Simulation summary

BaSr2CaIr4 [Pm], 1 + 1 superlattice by GGA-PBEsol => atomic volume 26.9 Å^3/atom
Hg2BiSbAs2 [Pc, monoclinic], 2/2 superlattice by GGA-PBEsol => atomic volume 26.9 Å^3/atom
TaNbWAl intermetallic [P4/mmm, tetragonal], 2/2 superlattice by GGA-PBEsol => atomic volume 16.6 Å^3/atom
La2MgPb [Fm-3m] by r²SCAN => atomic volume 31.5 Å^3/atom
Sr2CdNBi [P4/mmm] by r²SCAN => atomic volume 25.6 Å^3/atom
holmium cesium selenide HoCsSe2 [R-3m, rhombohedral] by r²SCAN => atomic volume 32.5 Å^3/atom
Zr2Fe3W intermetallic [R-3m, rhombohedral] by HSE => atomic volume 16.5 Å^3/atom
HfTiV6 [P21/m], 2 + 2 superlattice by r²SCAN => atomic volume 14.9 Å^3/atom
B19 TiAu by r²SCAN => atomic volume 16.9 Å^3/atom [experiment: TiAu (Pm-3m): volume = 17.23 Å³/atom (diffraction)]
ordered Cd0.5Hg0.5S [R-3m, rhombohedral] by SCAN+rVV10 => atomic volume 20.4 Å^3/atom
ruthenium silicide RuSi2 [P4/mmm, tetragonal] by SCAN => atomic volume 14.1 Å^3/atom
GeSnC [I4_1md, tetragonal] by HSE (remark: doubtful: it relaxed to a cell whose proportions differ from the given one's by over 8%) => atomic volume 18.3 Å^3/atom
BeCu2SiSe2S2 [Amm2, orthorhombic], 3/3 superlattice by PET-MAD-S 1.6 (machine-learned potential) => atomic volume 18.2 Å^3/atom
TaTi intermetallic [P-6m2, hexagonal], 1/1 superlattice by vdW-DF-C09 => atomic volume 17.4 Å^3/atom
FeCoNi2 intermetallic [P4/mmm, tetragonal] by GAM => atomic volume 11.3 Å^3/atom
calcium sulfide Ca6S5 [C2/m, monoclinic] by PET-OMAD-S (machine-learned potential) => atomic volume 23.9 Å^3/atom
LaGaTeSe [Pm], 2 + 2 superlattice by MACE-MPA-0 (machine-learned potential) => atomic volume 27.7 Å^3/atom
LiCa2CuO4 [P4/mmm] by r²SCAN => atomic volume 11.5 Å^3/atom
CrIrNi [P21/m] by MACE-MPA-0 (machine-learned potential) => atomic volume 12.3 Å^3/atom
copper tin bismuth antimonide Cu4Sn2BiSb [P-6m2, hexagonal], 2/2 superlattice by GGA-PBEsol => atomic volume 19.1 Å^3/atom
ramsdellite-type TiO2 by MACE-MPA-0 (machine-learned potential) => atomic volume 11.9 Å^3/atom [experiment: volume = 11.43 Å³/atom (diffraction)]
LaAlTeSe [Pm], 1 + 1 superlattice by TPSSh => atomic volume 27.4 Å^3/atom
Mg2La3Ga intermetallic [Cmmm, orthorhombic] by r²SCAN => atomic volume 29.7 Å^3/atom
ordered Ga2Se2Te0.5S0.5 [Pmm2, orthorhombic], 2/2 superlattice by HSE => atomic volume 28.6 Å^3/atom
MnCr intermetallic [P4/nmm, tetragonal], 2/2 superlattice by GGA-PBEsol => atomic volume 10.8 Å^3/atom
hexagonal close-packed Y by HSE => atomic volume 33.7 Å^3/atom [experiment: volume = 33.79 Å³/atom (diffraction)]
Co2CuSn [Amm2] by PET-OMat-S (machine-learned potential) => atomic volume 13.3 Å^3/atom
ordered Hf0.5Zr0.5Ge [P2_1/m, monoclinic], 4/4 superlattice by r²SCAN => atomic volume 18.5 Å^3/atom
Zr2HfGeO8 [P-1], 2 + 2 superlattice by PET-OMAD-S (machine-learned potential) => atomic volume 10.9 Å^3/atom
CeIrSi [I41md] by r²SCAN => atomic volume 20.3 Å^3/atom [experiment: CeIrSi (P213): volume = 20.75 Å³/atom (diffraction)]
ordered Mo0.5W0.5 [P4/nmm, tetragonal], 2/2 superlattice by PET-OMAD-S (machine-learned potential) => atomic volume 15.5 Å^3/atom
BaSrO4 [P-1], 2 + 2 superlattice by HSE (remark: doubtful: two programs disagree under PBEsol) => atomic volume 15.6 Å^3/atom